Simulation summary

PtCu<sub>5</sub> [Cmmm]
functional: r2SCAN
V/N: 12.2 Å3/atom

La<sub>3</sub>Cu<sub>4</sub>Ag<sub>2</sub> [C2/m]
functional: r2SCAN
V/N: 22.1 Å3/atom

monoclinic erbium pentaphosphate
functional: r2SCAN
V/N: 12.7 Å3/atom

Ba<sub>3</sub>MnAs<sub>3</sub> [Cmce]
functional: r2SCAN+rVV10
V/N: 32.4 Å3/atom

Mg<sub>3</sub>Pt<sub>3</sub>In [R-3m]
functional: r2SCAN
V/N: 18.1 Å3/atom

CsKYb2P2 [P4mm]
functional: r2SCAN+rVV10
V/N: 31.9 Å3/atom

C<sub>13</sub>H<sub>15</sub>ClO<sub>7</sub> [P1]
functional: r2SCAN+rVV10
V/N: 8.9 Å3/atom
experimental value: volume = 9.43 Å³/atom (293 K, diffraction)

Ba<sub>3</sub>MgSn [P2<sub>1</sub>/c]
functional: r2SCAN
V/N: 43.1 Å3/atom